Calculated properties

Task: estimate the HSEsol result for LaRu4P12 in Im-3.
Answer: magnetic moment 0.0 μB per atom

Task: estimate the PBE+D3 result for β′-Ni₂TiAl.
Answer: spin moment of Ni 0.00 μB

Task: estimate the MS2 result for Re₂C in P6₃/mmc.
Answer: isotropic shear modulus 286 GPa, isotropic Young's modulus 703 GPa, isotropic Poisson's ratio 0.230, elastic constant C11 777 GPa, elastic constant C12 244 GPa and elastic constant C13 221 GPa

Task: estimate the DFT-r2SCAN result for phenacite-type Li₂WO₄.
Answer: calculated least direct gap 5.65 eV

Task: estimate the optB88-vdW result for hcp Cd in P63/mmc.
Answer: lattice constant a 3.000 Å and lattice constant c 5.795 Å
Measurements on it find a = 2.98, c = 5.62 Å (hcp, 298 K).

Task: estimate the DFT-HSE06 result for 1T-TiS₂ in P3̄m1.
Answer: calculated band gap 0.8 eV
Measurements on TiS2 (P-3m1) find a band gap of 0.2 eV (approximate, degenerate semiconductor).

Q: What does LAK give for Pb₇Bi₄Se₁₃ in C2/m (after r2SCAN+rVV10 structural relaxation)?
A: The calculated band gap is 1.1 eV.
In the lab, it shows a band gap of 0.23 eV (diffuse reflectance).

Q: What does r2SCAN+D4 give for Cu₃CdTi₄O₁₂ in Im3̄?
A: The formation energy is -2.4 eV per atom.